Computed values

DFT (r2SCAN) gives α-P3N5 in C2/c, No. 15 a volume of 12.3 Å³/atom. Experiment gives P3N5 (Imm2) a volume of 9.25 Å³/atom (diffraction).